Computed values

Measurements on HfO2 (monoclinic, P21/c) at ambient pressure find a highest zone-centre phonon of 774 cm⁻¹ (highest Raman-active mode, Raman spectroscopy).
Q: What does PBEsol give for cubic hafnium oxide (at 8 GPa) (remark: without LO-TO splitting)?
A: The highest phonon wavenumber at q = 0 (without LO–TO splitting) is 612 cm-1.

Task: estimate the MACE-MPA-0 (machine-learned potential) result for Ba2HfPbO6 (barium hafnium lead oxide) in P4/mmm (remark: without LO-TO splitting).
Answer: highest phonon wavenumber at q = 0 (without LO–TO splitting) 645 cm-1

Q: What does PBE give for hafnium diboride in P6/mmm (on the lattice of TaB2) (remark: without LO-TO splitting)?
A: The highest phonon wavenumber at q = 0 (without LO–TO splitting) is 849 cm-1.

Q: What does r2SCAN give for SrIn2As2 in P63/mmc (-2.4% uniaxial strain along [11-20]) (remark: without LO-TO splitting)?
A: The highest phonon wavenumber at q = 0 (without LO–TO splitting) is 213 cm-1.

In experiments on Si0.5Ge0.5 (diamond-type random alloy, Fd-3m), the highest zone-centre phonon is 490 cm⁻¹ (film, 300 K, Raman scattering).
Q: What does Tersoff (force field) give for SiGe in I-4m2 (+3% uniaxial strain along [110]) (remark: without LO-TO splitting)?
A: The highest phonon wavenumber at q = 0 (without LO–TO splitting) is 501 cm-1.

Q: What does r2SCAN give for ordered Hf0.5Zr0.5N in P4/mmm (+2% uniaxial strain along [100]) (remark: without LO-TO splitting)?
A: The highest phonon wavenumber at q = 0 (without LO–TO splitting) is 515 cm-1.

Q: What does PET-OMat-S (machine-learned potential) give for Li2CrTe2 (lithium chromium telluride) in P-4m2 (remark: without LO-TO splitting)?
A: The highest phonon wavenumber at q = 0 (without LO–TO splitting) is 334 cm-1.

Task: estimate the PBEsol result for SnGe3 in P-3m1 (-1.6% biaxial strain in the (0001) plane) (remark: without LO-TO splitting).
Answer: highest phonon wavenumber at q = 0 (without LO–TO splitting) 275 cm-1

Q: What does r2SCAN give for rorisite (CaFCl) (remark: without LO-TO splitting)?
A: The highest phonon wavenumber at q = 0 (without LO–TO splitting) is 351 cm-1.

Task: estimate the PET-OMAD-S (machine-learned potential) result for a 2D sheet of MoSeTe (-1.5% uniaxial strain along a shortest lattice vector) (remark: without LO-TO splitting).
Answer: highest phonon wavenumber at q = 0 (without LO–TO splitting) 326 cm-1

Q: What does PBE give for K2PtH6 in Fm-3m (remark: without LO-TO splitting)?
A: The highest phonon wavenumber at q = 0 (without LO–TO splitting) is 2082 cm-1.

Experiment gives unstrained La2O3 (P-3m1) a highest zone-centre phonon of 408 cm⁻¹ (single crystal, Raman spectroscopy).
Q: What does PBEsol give for hexagonal lanthanum oxide in P-3m1 (-1.6% biaxial strain in the (0001) plane) (remark: without LO-TO splitting)?
A: The highest phonon wavenumber at q = 0 (without LO–TO splitting) is 442 cm-1.